PBEsol run on zinc telluride, biaxially strained by -0.5% in the (001) plane finished: directionally averaged hole effective mass (harmonic mean) = 0.185 m0, Hill-averaged shear modulus GH = 24.18 GPa, Young's modulus (Voigt–Reuss–Hill average) = 62.96 GPa, energy difference ΔE with respect to the unstrained lattice = 0.502 meV atom⁻¹, Poisson's ratio (Voigt–Reuss–Hill average) = 0.302 [experiment: unstrained ZnTe (F-43m): shear modulus 23.5 GPa, Young's modulus 60 GPa (polycrystal, 298 K), Poisson's ratio 0.3 (isotropic average of measured elastic constants); unstrained ZnTe (zinc blende, F-43m): hole mass 0.6 m_e (single value)]